DFT (LDA) predicts that AlGa2YAs4 in No. 6 has a calculated energy band gap of 0.41 eV.
DFT-PBE gives ordered W0.75Mo0.25 in No. 10 (-0.75% uniaxial strain along [100]) a calculated energy band gap of 0.00 eV.
GLLB-SC gives ordered Ga2Se1.5Te1.5 in No. 5 (on the lattice of Sb4Se3Te3) a calculated energy band gap of 0.93 eV.
DFT-PBE predicts that tetragonal perovskite TiPbO3 has a calculated energy band gap of 1.72 eV.
PW91 predicts that PdHfSi4 in No. 38 (at 4 GPa) has a calculated energy band gap of 0.00 eV.
DFT-PBEsol predicts that B2NAs in No. 115 (-0.5% uniaxial strain along [001]) has a calculated energy band gap of 0.00 eV.
LDA (VWN)+U gives CdNiCl4 in C2/m a calculated energy band gap of 3.13 eV.
HSE06@PBE predicts that ordered Si0.5Ge2.5N4 in No. 6 (+1.5% uniaxial strain along [001]) has a calculated energy band gap of 3.92 eV.
PBEsol+SOC gives Mo2WTa in No. 10 a calculated energy band gap of 0.00 eV.
DFT-PBEsol predicts that w-BN has a calculated energy band gap of 4.97 eV. As measured, BN (phase not stated) has a band gap of 6.4 eV (300 K, indirect).
DFT-PBEsol predicts that NiMoTi2Si4 in No. 6 (+2.25% shear strain between [010] and [001]) has a calculated energy band gap of 0.00 eV.
DFT-HSE06 predicts that ZrSiC2 in No. 186 has a calculated energy band gap of 1.53 eV.
PBE+SOC predicts that NaCl-type NbC has a calculated energy band gap of 0.00 eV. Experiment gives it a band gap of 0 eV (a metal, no gap).
DFT-PBEsol predicts that tetragonal SrSnO3 in I4/mcm (+2.25% uniaxial strain along [001]) has a calculated energy band gap of 1.79 eV. Experimentally, unstrained SrSnO3 (Pnma) has a band gap of 3.93 eV.
DFT-PBE gives InGa2ScN4 in P-42m (-2% uniaxial strain along [100]) a calculated energy band gap of 1.77 eV.
DFT-PBE predicts that Nb2TiN3 in No. 139 (+1% uniaxial strain along [110]) has a calculated energy band gap of 0.00 eV.
DFT-PBE gives SnTi2 in No. 194 (+1% biaxial strain in the (0001) plane, other dimensions held) a calculated energy band gap of 0.00 eV.
AM05 gives CuAu-I ordered InGaAs2 in P-4m2 a calculated energy band gap of 0.00 eV. When Ga0.5In0.5As (alloy, F-43m) is measured, the band gap is 0.72 eV (polycrystal, 300 K, direct, n = 5e16 to 2.5e18 cm-3, photoconductivity).
DFT-HSE06 gives ordered Sn0.125Si0.375Ge0.5 in No. 38 a calculated energy band gap of 0.62 eV.
HSEsol gives fluorite CaF2 a calculated energy band gap of 9.06 eV. In the lab, CaF2 (Fm-3m) shows a band gap of 12.0 eV (approximate value).
HSE06@PBE predicts that rutile MgF2 (+0.5% biaxial strain in the (001) plane) has a calculated energy band gap of 9.30 eV. As measured, unstrained MgF2 (P42/mnm) has a band gap of 12.4 eV (reflectance).
DFT-HSE06 predicts that a 2D sheet of ordered In0.5Ga0.5S (-1% biaxial strain in its plane) has a calculated energy band gap of 3.26 eV.
PBE+D3 predicts that In2GaAlO6 in R3 (at 6 GPa) has a calculated energy band gap of 2.13 eV.
DFT (LDA) gives FeB-type TiSi (-3.6% uniaxial strain along [010], other dimensions held) a calculated energy band gap of 0.00 eV. Experiment gives unstrained TiSi (Pnma) a band gap of 0 eV (metallic, no gap).
HSE06@PBE gives 2H-SiC a calculated energy band gap of 3.20 eV. In the lab, it shows a band gap of 3.2 eV (2H).
DFT (LDA) gives WTaTe8 in No. 89 a calculated energy band gap of 0.00 eV.
GFN1-xTB (tight binding) gives ordered Si0.5Ge0.5 in No. 11 (+2% biaxial strain in the (001) plane) a calculated energy band gap of 0.20 eV. Experiment gives Si0.5Ge0.5 (alloy, amorphous) an optical gap of 1.43 eV (film, hydrogenated a-Si,Ge:H, about 50 at.% Ge, magnetron sputtered, Tauc plot).
DFT-HSE06 predicts that a 2D sheet of WS2 has a calculated energy band gap of 2.58 eV.
revTPSS predicts that Al2AsN in No. 8 (+0.5% biaxial strain in the (010) plane) has a calculated energy band gap of 0.00 eV.
DFT-PBE gives Mn3PrC2 in No. 191 (on the lattice of PrRu3C2) a calculated energy band gap of 0.00 eV.
DFT-HSE06 gives ScMgKH6 in No. 187 a calculated energy band gap of 2.08 eV.
HSE06@PBE predicts that NbOCl3 in P42/mnm (at 3 GPa) has a calculated energy band gap of 3.89 eV.